First-principles data

With DFT-r2SCAN, we obtain for Dion–Jacobson layered perovskite rubidium calcium niobate a slope of E<sub>g</sub> versus pressure of 5.4 meV/GPa, a computed V(dE_g/dV) of -0.50 eV and a bulk modulus −V(∂P/∂V) of 92.7 GPa. With r2SCAN+rVV10, we obtain for C12H32Cl2MgN4O6 (space group P-1) a slope of E<sub>g</sub> versus pressure of -27.8 meV/GPa, a computed V(dE_g/dV) of 0.37 eV, a computed slope of the minimum direct gap vs. ln(V/V<sub>0</sub>) of 0.18 eV and a bulk modulus −V(∂P/∂V) of 13.5 GPa. With r2SCAN+U, we obtain for KMn2O(HPO4)(PO4) (space group P21/m) a slope of E<sub>g</sub> versus pressure of 20.8 meV/GPa, a computed V(dE_g/dV) of -1.68 eV, a computed slope of the minimum direct gap vs. ln(V/V<sub>0</sub>) of -2.10 eV, a slope of ln(magnetic moment) vs. ln(volume) of 0.20 and a bulk modulus −V(∂P/∂V) of 80.7 GPa. Calculations on Sr<sub>2</sub>MnF<sub>6</sub> (space group P4<sub>2</sub>/mnm) with r2SCAN+U yield a slope of E<sub>g</sub> versus pressure of -41.6 meV/GPa, a computed V(dE_g/dV) of 2.77 eV, a slope of ln(magnetic moment) vs. ln(volume) of 0.00 and a bulk modulus −V(∂P/∂V) of 66.7 GPa. With DFT-r2SCAN, we obtain for Sr<sub>3</sub>FeN<sub>3</sub> (space group Cmcm) a slope of E<sub>g</sub> versus pressure of -4.6 meV/GPa, a computed V(dE_g/dV) of 0.35 eV, a computed slope of the minimum direct gap vs. ln(V/V<sub>0</sub>) of 0.35 eV, a slope of ln(magnetic moment) vs. ln(volume) of 0.27 and a bulk modulus −V(∂P/∂V) of 76.0 GPa. With r2SCAN+U, we obtain for pyrochlore Lu2V2O7 (space group Fd-3m) a slope of E<sub>g</sub> versus pressure of -1.5 meV/GPa, a computed V(dE_g/dV) of 0.33 eV, a computed slope of the minimum direct gap vs. ln(V/V<sub>0</sub>) of -0.55 eV, a slope of ln(magnetic moment) vs. ln(volume) of 0.46 and a bulk modulus −V(∂P/∂V) of 219 GPa. Calculations on C5H7ClNO4PZn (space group P21/c) with r2SCAN+rVV10 yield a slope of E<sub>g</sub> versus pressure of 66.8 meV/GPa, a computed V(dE_g/dV) of -1.31 eV, a computed slope of the minimum direct gap vs. ln(V/V<sub>0</sub>) of -1.14 eV and a bulk modulus −V(∂P/∂V) of 19.6 GPa. Calculations on Y<sub>2</sub>Pt<sub>2</sub>O<sub>7</sub> (space group Fd-3m) with DFT-r2SCAN yield a slope of E<sub>g</sub> versus pressure of 14.4 meV/GPa, a computed V(dE_g/dV) of -3.06 eV, a computed slope of the minimum direct gap vs. ln(V/V<sub>0</sub>) of -3.83 eV and a bulk modulus −V(∂P/∂V) of 212 GPa. Calculations on SrMgCr2O8 (space group P-3m1) with DFT-r2SCAN yield a slope of E<sub>g</sub> versus pressure of 4.0 meV/GPa, a computed V(dE_g/dV) of -0.27 eV, a computed slope of the minimum direct gap vs. ln(V/V<sub>0</sub>) of -0.27 eV and a bulk modulus −V(∂P/∂V) of 68.2 GPa. With DFT-r2SCAN, we obtain for SrV2O6 (space group C2/m) a slope of E<sub>g</sub> versus pressure of 22.6 meV/GPa, a computed V(dE_g/dV) of -0.33 eV and a bulk modulus −V(∂P/∂V) of 14.5 GPa. With r2SCAN+rVV10, we obtain for C<sub>7</sub>H<sub>6</sub>HgI<sub>2</sub>N<sub>2</sub> (space group P2<sub>1</sub>/c) a slope of E<sub>g</sub> versus pressure of 81.2 meV/GPa, a computed V(dE_g/dV) of -0.97 eV, a computed slope of the minimum direct gap vs. ln(V/V<sub>0</sub>) of -2.73 eV and a bulk modulus −V(∂P/∂V) of 12.0 GPa. Calculations on LaZn<sub>3</sub>As<sub>3</sub> (space group Pnma) with DFT-r2SCAN yield a slope of E<sub>g</sub> versus pressure of -17.3 meV/GPa, a computed V(dE_g/dV) of 1.21 eV and a bulk modulus −V(∂P/∂V) of 69.6 GPa. Calculations on Bi<sub>14</sub>O<sub>20</sub>(SO<sub>4</sub>) (space group Cm) with DFT-r2SCAN yield a slope of E<sub>g</sub> versus pressure of -19.3 meV/GPa, a computed V(dE_g/dV) of 0.97 eV, a computed slope of the minimum direct gap vs. ln(V/V<sub>0</sub>) of 1.63 eV and a bulk modulus −V(∂P/∂V) of 50.2 GPa. Calculations on ScVNi<sub>2</sub>Sn<sub>2</sub> (space group Pmn2<sub>1</sub>) with DFT-r2SCAN yield a slope of E<sub>g</sub> versus pressure of -0.6 meV/GPa, a computed V(dE_g/dV) of 0.07 eV, a computed slope of the minimum direct gap vs. ln(V/V<sub>0</sub>) of -0.22 eV and a bulk modulus −V(∂P/∂V) of 125 GPa. With r2SCAN+rVV10, we obtain for MgPTe<sub>3</sub> (space group C2/m) a slope of E<sub>g</sub> versus pressure of -91.7 meV/GPa, a computed V(dE_g/dV) of 1.89 eV, a computed slope of the minimum direct gap vs. ln(V/V<sub>0</sub>) of 1.28 eV and a bulk modulus −V(∂P/∂V) of 20.6 GPa. Calculations on CoInTiSe3 (space group P21/m) with DFT-r2SCAN yield a slope of E<sub>g</sub> versus pressure of -12.8 meV/GPa, a computed V(dE_g/dV) of 0.33 eV, a computed slope of the minimum direct gap vs. ln(V/V<sub>0</sub>) of 0.83 eV, a slope of ln(magnetic moment) vs. ln(volume) of 0.42 and a bulk modulus −V(∂P/∂V) of 25.5 GPa. Calculations on Li3AlN2 (space group Ia-3) with DFT-r2SCAN yield a slope of E<sub>g</sub> versus pressure of 3.3 meV/GPa, a computed V(dE_g/dV) of -0.38 eV, a computed slope of the minimum direct gap vs. ln(V/V<sub>0</sub>) of -0.35 eV and a bulk modulus −V(∂P/∂V) of 112 GPa. With r2SCAN+rVV10, we obtain for tungsten sulfoselenide (WSeS) (space group P-3m1) a slope of E<sub>g</sub> versus pressure of -24.2 meV/GPa, a computed V(dE_g/dV) of 0.99 eV, a computed slope of the minimum direct gap vs. ln(V/V<sub>0</sub>) of -1.34 eV and a bulk modulus −V(∂P/∂V) of 40.7 GPa. With DFT-r2SCAN, we obtain for Lu<sub>2</sub>Ru<sub>2</sub>O<sub>7</sub> (space group Fd-3m) a slope of E<sub>g</sub> versus pressure of -4.0 meV/GPa, a computed V(dE_g/dV) of 0.86 eV, a computed slope of the minimum direct gap vs. ln(V/V<sub>0</sub>) of 0.86 eV, a slope of ln(magnetic moment) vs. ln(volume) of 0.35 and a bulk modulus −V(∂P/∂V) of 216 GPa. With DFT-r2SCAN, we obtain for double perovskite Ba<sub>2</sub>SmSbO<sub>6</sub> (remark: 4f levels left out) a slope of E<sub>g</sub> versus pressure of 81.4 meV/GPa, a computed V(dE_g/dV) of -11.5 eV, a computed slope of the minimum direct gap vs. ln(V/V<sub>0</sub>) of -11.5 eV and a bulk modulus −V(∂P/∂V) of 141 GPa. Calculations on BiCuO2 (space group P63/mmc) with DFT-r2SCAN yield a slope of E<sub>g</sub> versus pressure of -2.4 meV/GPa, a computed V(dE_g/dV) of 0.25 eV, a computed slope of the minimum direct gap vs. ln(V/V<sub>0</sub>) of -2.65 eV and a bulk modulus −V(∂P/∂V) of 106 GPa. With DFT-r2SCAN, we obtain for 21H-SiC (space group P3m1) a slope of E<sub>g</sub> versus pressure of -1.7 meV/GPa, a computed V(dE_g/dV) of 0.38 eV, a computed slope of the minimum direct gap vs. ln(V/V<sub>0</sub>) of 0.12 eV and a bulk modulus −V(∂P/∂V) of 228 GPa. Experiment gives SiC (3C, F-43m) a pressure slope of the gap of -4 meV/GPa (indirect gap, initial slope at zero pressure, corrected for TO(X) phonon shift, optical absorption). Experiment gives SiC (cubic, F-43m) a bulk modulus of 225 GPa. Calculations on gallium tantalate (GaTaO<sub>4</sub>) (space group C2/m) with DFT-r2SCAN yield a slope of E<sub>g</sub> versus pressure of 9.7 meV/GPa, a computed V(dE_g/dV) of -1.92 eV, a computed slope of the minimum direct gap vs. ln(V/V<sub>0</sub>) of -3.30 eV and a bulk modulus −V(∂P/∂V) of 197 GPa. With r2SCAN+U+rVV10, we obtain for K<sub>4</sub>W<sub>2</sub>OCl<sub>10</sub> (space group I4/mmm) a slope of E<sub>g</sub> versus pressure of -44.3 meV/GPa, a computed V(dE_g/dV) of 0.87 eV, a computed slope of the minimum direct gap vs. ln(V/V<sub>0</sub>) of 0.87 eV, a slope of ln(magnetic moment) vs. ln(volume) of 0.10 and a bulk modulus −V(∂P/∂V) of 19.7 GPa. Calculations on boron diselenide (BSe<sub>2</sub>) (space group P2<sub>1</sub>/c) with r2SCAN+rVV10 yield a slope of E<sub>g</sub> versus pressure of -76.1 meV/GPa, a computed V(dE_g/dV) of 1.02 eV, a computed slope of the minimum direct gap vs. ln(V/V<sub>0</sub>) of 0.85 eV and a bulk modulus −V(∂P/∂V) of 13.4 GPa. With r2SCAN+U, we obtain for CoAlF5 (space group C2/m, #12) a slope of E<sub>g</sub> versus pressure of -10.8 meV/GPa, a computed V(dE_g/dV) of 1.21 eV, a computed slope of the minimum direct gap vs. ln(V/V<sub>0</sub>) of 1.17 eV, a slope of ln(magnetic moment) vs. ln(volume) of 0.03 and a bulk modulus −V(∂P/∂V) of 112 GPa. With r2SCAN+U, we obtain for Ba<sub>2</sub>CrMoO<sub>6</sub> (space group I4/mmm) a slope of E<sub>g</sub> versus pressure of -7.0 meV/GPa, a computed V(dE_g/dV) of 1.18 eV, a computed slope of the minimum direct gap vs. ln(V/V<sub>0</sub>) of 1.18 eV, a slope of ln(magnetic moment) vs. ln(volume) of 0.39 and a bulk modulus −V(∂P/∂V) of 169 GPa. With r2SCAN+rVV10, we obtain for CsNdTe<sub>2</sub> (space group R-3m) (remark: 4f levels left out) a slope of E<sub>g</sub> versus pressure of -86.8 meV/GPa, a computed V(dE_g/dV) of 2.55 eV, a computed slope of the minimum direct gap vs. ln(V/V<sub>0</sub>) of 2.55 eV and a bulk modulus −V(∂P/∂V) of 29.3 GPa. Calculations on cubic vacancy-ordered double perovskite rubidium hexaiodotellurate with r2SCAN+rVV10 yield a slope of E<sub>g</sub> versus pressure of -142 meV/GPa, a computed V(dE_g/dV) of 2.07 eV, a computed slope of the minimum direct gap vs. ln(V/V<sub>0</sub>) of 1.21 eV and a bulk modulus −V(∂P/∂V) of 14.5 GPa. With DFT-r2SCAN, we obtain for SrAgF<sub>4</sub> (space group C2/m) a slope of E<sub>g</sub> versus pressure of 3.1 meV/GPa, a computed V(dE_g/dV) of -0.15 eV, a computed slope of the minimum direct gap vs. ln(V/V<sub>0</sub>) of -0.04 eV, a slope of ln(magnetic moment) vs. ln(volume) of 0.11 and a bulk modulus −V(∂P/∂V) of 49.5 GPa. Calculations on Au3P11 (space group Cm) with DFT-r2SCAN yield a slope of E<sub>g</sub> versus pressure of -48.9 meV/GPa, a computed V(dE_g/dV) of 3.27 eV, a computed slope of the minimum direct gap vs. ln(V/V<sub>0</sub>) of 2.14 eV and a bulk modulus −V(∂P/∂V) of 66.8 GPa. With DFT-r2SCAN, we obtain for hafnium titanate (HfTiO<sub>4</sub>) (space group P2<sub>1</sub>2<sub>1</sub>2) a slope of E<sub>g</sub> versus pressure of 20.9 meV/GPa, a computed V(dE_g/dV) of -4.58 eV, a computed slope of the minimum direct gap vs. ln(V/V<sub>0</sub>) of -4.58 eV and a bulk modulus −V(∂P/∂V) of 219 GPa. When HfTiO4 (columbite-type (alpha-PbO2), disordered cations, Pbcn) is measured, the bulk modulus is 147 GPa (ceramic, 300 K, high-pressure x-ray diffraction).